Crystal	Space group	Method	Result	expt.
RbAuTe	P63/mmc	r²SCAN+rVV10	volume 32.9 Å³/atom	volume 32.81 Å³/atom (diffraction)
NaCu2InI6	C2/m	r²SCAN+rVV10	volume 32.6 Å³/atom	-
KSnP	P-6m2	r²SCAN+rVV10	density 3.60 g/cm³; energy above competing phases 17 meV/atom; cohesive energy 3.09 eV/atom	-
Lu2GeO5	C2/c	r²SCAN	electronic permittivity by r2SCAN 3.54	-
Li2AuB2	P-6m2	r²SCAN	density 6.75 g/cm³; energy above competing phases 123 meV/atom; cohesive energy 4.05 eV/atom; states at Fermi level 0.17 per eV per atom	-
CsAuCl2	I4/mcm	r²SCAN	computed band gap 3.69 eV	-
MgS (magnesium sulfide)	F-43m	r²SCANh	net magnetic moment 0.00 μB/atom	-
AlWReO8	P3m1	r²SCAN+rVV10	density 5.57 g/cm³; cohesive energy 6.18 eV/atom	-
LaLu3IrAu3	Pm	r²SCAN	bulk modulus 93 GPa	-
SrMg2FeH8	P-3m1	r²SCAN	net magnetic moment 0.00 μB/atom	-
ZrTiAl	P63/mmc	r²SCAN	density 4.96 g/cm³; energy above competing phases 38 meV/atom; cohesive energy 5.01 eV/atom; states at Fermi level 0.94 per eV per atom	-
Na3MnAgBi2	C2	r²SCAN+rVV10	net magnetic moment 0.00 μB/atom	-